Computed values

- AgAlTi (I4mm, #107): EAM (force field) (remark: doubtful: it relaxed to a cell whose proportions differ from the given one's by over 8%) bulk modulus 85 GPa
- IrPt (P4/mmm): GGA-PBE bulk modulus 298 GPa [experiment: Ir0.5Pt0.5 (fcc solid solution, Fm-3m): bulk modulus = 321 GPa (300 K, synchrotron XRD in diamond anvil cell)]
- cubic BAs (F-43m), at 12 GPa: PET-OMAD-S (machine-learned potential) bulk modulus 182 GPa [experiment: BAs (cubic, F-43m) at ambient pressure: bulk modulus = 142 GPa (single crystal)]
- α-Ca: GGA-PBE bulk modulus 17 GPa [experiment: bulk modulus = 18.263 GPa (298 K, isothermal)]
- AlMoNiRu (P4mm, #99): GGA-PBEsol bulk modulus 229 GPa
- B2 CoGa (Pm-3m), on the lattice of CoAl: GGA-PBEsol bulk modulus 219 GPa
- ZrWN (P4/nmm): PET-MAD-S 1.6 (machine-learned potential) bulk modulus 178 GPa
- CuS2Sb (P3m1, #156): GGA-PBE bulk modulus 68 GPa [experiment: CuS2Sb (Pnma): bulk modulus = 49 GPa (single crystal, synchrotron single-crystal XRD in neon)]
- ordered InSb0.75As0.25 (P-43m, #215): GGA-PBEsol bulk modulus 45 GPa
- Pb2SSnTe2 (P-3m1, #164): GGA-PBEsol bulk modulus 50 GPa
- hexagonal Br3La (P6_3/m, #176): GGA-PBE bulk modulus 26 GPa
- N2SiZn (R3m, #160), +1.5% biaxial strain in the (11-20) plane: GGA-PBEsol bulk modulus 166 GPa